Simulation summary

| Compound | Space group | Case | Theory | Remark | Result | measured |
|---|---|---|---|---|---|---|
| PrScO3 | Pnma | on the r2SCAN structure | LAK | 4f levels left out | calculated lowest direct bandgap 5.05 eV | band gap 4.74 eV |
| cubic BaTiO3 | Pm-3m | - | r2SCAN+D3 | - | enthalpy of formation -3.5 eV/atom | BaTiO3 (P4mm): formation enthalpy -1659.8 kJ/mol (298 K) |
| orthorhombic silicon(IV) sulfide | - | - | DFT (r2SCAN) | - | calculated lowest direct bandgap 3.60 eV | - |
| beta-MnS | F-43m | - | DFT (PBEsol) | - | highest phonon frequency as q → 0 including the nonanalytic term 336 cm-1; longitudinal-optical (LO) phonon frequency at the Brillouin zone center 336 cm-1 | - |
| trinickel silicide (Ni₃Si) | Pm3̄m | - | r2SCAN+rVV10 | - | elastic stiffness c33 358 GPa; elastic stiffness c44 156 GPa; elastic stiffness c66 156 GPa | - |
| gadolinium(III) nitride (GdN) | Fm3̄m | - | rVV10 | - | average volume per atom 16 Å³ per atom | volume 15.62 Å³/atom (diffraction) |
| scheelite-type barium tungsten oxide | I4₁/a | - | PBE+D3 | - | B_0 60 GPa | bulk modulus 57 GPa (scheelite, powder x-ray diffraction under pressure) |
| Cs2HfF6 | P-3m1 | - | r2SCANh | - | average volume per atom 19 Å³ per atom | volume 19.65 Å³/atom (diffraction) |
| Ni₃Sn₄ | C2/m | - | OFR2 | - | elastic stiffness c33 187 GPa; elastic stiffness c44 67.7 GPa; elastic stiffness c66 50.7 GPa | - |
| Rh₂VSn | I4/mmm | - | LAK | - | average volume per atom 16 Å³ per atom | volume 15.04 Å³/atom (diffraction) |
| BiCdO₂Cl | P2₁/m | - | r2SCAN0 | - | calculated lowest direct bandgap 5.30 eV | - |
| 3R-silver indium oxide | - | - | revTPSS | - | calculated lowest direct bandgap 1.03 eV | smallest direct gap 3.0 eV (3-layer polytype, powder, diffuse reflectance) |
| antimony sulfide bromide (SbSBr) | Pnma | structure relaxed with r2SCAN+rVV10 | DD-RSH-CAM with spin-orbit coupling | - | calculated lowest direct bandgap 2.72 eV | band gap 2.22 eV (SbSI type) |
| spinel CuV₂S₄ | - | - | HSEsol | - | magnetic moment per atom 0.4 μ_B/atom | - |
| trirutile magnesium ditantalate | - | - | hybrid DFT (HSE06) | - | calculated VBM–CBM gap 4.5 eV | optical gap 4.28 eV (at an unstated temperature, from the absorption edge in transmission, on a single crystal) |
| α-KNO3 | Pnma | - | r2SCAN+rVV10 | - | calculated VBM–CBM gap 3.5 eV | - |
| Na6Si3OS8 | P21/c | on the r2SCAN structure | DD-RSH-CAM | - | calculated lowest direct bandgap 5.98 eV | - |
| cubic titanium(IV) bromide | - | - | DFT (r2SCAN) | - | average volume per atom 38 Å³ per atom | volume 35.67 Å³/atom (diffraction) |
| Laves phase CsBi₂ | - | - | rev-vdW-DF2 | - | average volume per atom 38 Å³ per atom | - |
| CoFe2O4 | Imma | - | DFT (r2SCAN) | - | average volume per atom 10 Å³ per atom | - |
| alpha-indium monochloride | P2₁3 | - | DFT (r2SCAN) | - | average volume per atom 29 Å³ per atom | volume 29.56 Å³/atom (diffraction) |
| Tl₄PbTe₃ | I4/mcm | - | LAK | - | a-axis length 9.263 Å; unit-cell parameter c 13.933 Å | a = 8.856 Å (tetragonal) |
| barium zinc oxysulfide (BaZnOS) | Cmcm | - | r2SCAN+rVV10 | - | average volume per atom 19 Å³ per atom | volume 19.47 Å³/atom (240 K, diffraction) |
| orthorhombic lithium copper vanadate | - | - | DFT (LDA) | - | Cu spin magnetic moment m_s 0.53 μB | ordered moment 0.31 μB (orthorhombically distorted inverse spinel, single crystal, for Cu, elastic neutron diffraction) |